[r²SCAN+U] ScTi2O5 (Cc, #9): modulus of elasticity in shear = 86 GPa, tensile modulus = 224 GPa
[r²SCAN] Ti5Si4 (Pnma): modulus of elasticity in shear = 101 GPa, tensile modulus = 248 GPa; vs experiment: Ti5Si4 (P41212): Young's modulus 241 GPa (polycrystal, nanoindentation at 50 mN)
[r²SCAN] ScFeOs2 (Fm-3m, #225): modulus of elasticity in shear = 98 GPa, tensile modulus = 255 GPa
[r²SCAN] Rb2KZrSeClF4 (P4mm): modulus of elasticity in shear = 10 GPa, tensile modulus = 25 GPa